Calculations on Y3In2Al (space group P4/mmm, #123) with AM05 yield a formation energy per atom of -0.50 eV/atom. With r²SCAN, we obtain for Pd5Pb7 (space group I4mm) (on the lattice of Pd5Sn7) (remark: without LO-TO splitting) a highest-frequency Γ mode without LO–TO splitting of 196 cm-1. With PBEsol+DMFT, we obtain for Ti2Mo2C3 (space group I4/mmm, #139) a largest local d moment surviving at long times in the paramagnet of 0.122 Bohr magnetons, an instantaneous d-shell moment (maximum over sites) of 1.718 Bohr magnetons and a quasiparticle mass enhancement of 1.122. With HSE, we obtain for RbIrSe2 (space group R-3m) a calculated direct band gap of 2.139 eV. With PET-OMAD-S (machine-learned potential), we obtain for V5Zn (space group Cmmm) a modulus of rigidity (Hill average) of 48.17 GPa, a modulus of elasticity (Hill average) of 131.3 GPa, a Poisson's ratio (Voigt–Reuss–Hill average) of 0.363, a polycrystalline longitudinal sound velocity of 5.733 km s⁻¹, a S-wave velocity of the polycrystalline material of 2.656 km s⁻¹ and an elastic Debye temperature θD of 379.1 K. With MS2, we obtain for GaAl2N3 (space group P4/nmm, #129) a calculated direct band gap of 2.741 eV. Experiment gives GaAl2N3 (alloy, P63mc) a band gap of 4.87 eV (film, optical transmittance and reflectance). Calculations on trigonal Se (space group P3121) (+3% uniaxial strain along [0001]) with HSE06+D3(BJ) yield a cell volume per atom of 24.9 Å3/atom. In experiments on unstrained Se (P3121), the volume is 27.26 Å³/atom (diffraction). Calculations on K2NaPO4 (space group I-4, #82) with r²SCAN (remark: doubtful) yield a harmonic average of the effective mass of holes over crystal directions of 8.100 mₑ.